DFT results

Formula, Space group, Case, Theory, Remark, Result, measured
chalcopyrite copper gallium sulfide, "I-42d, tetragonal", "under uniaxial strain of -3% in the [110] direction, other dimensions fixed", PET-OMat-S (machine-learned potential), without LO-TO splitting, ω_max(Γ) 359 cm^-1, "unstrained CuGaS2 (chalcopyrite, I-42d): highest zone-centre phonon = 372 cm⁻¹ (Raman spectroscopy)"
Ni2In3, "P-3m1, trigonal", +1.6% axial strain in the [11-20] direction, DFT-HSE06, -, lowest q = 0 optical phonon frequency ν_opt (minus sign if imaginary) 108.1 cm^-1, -
PdP2O6, "Pmna, orthorhombic", -, r²SCANh, -, computed energy gap 3.37 eV, -
La2Al2Se3S, "Pm, monoclinic", -, DFT-PBEsol, -, electron band mass 0.62 m_e, -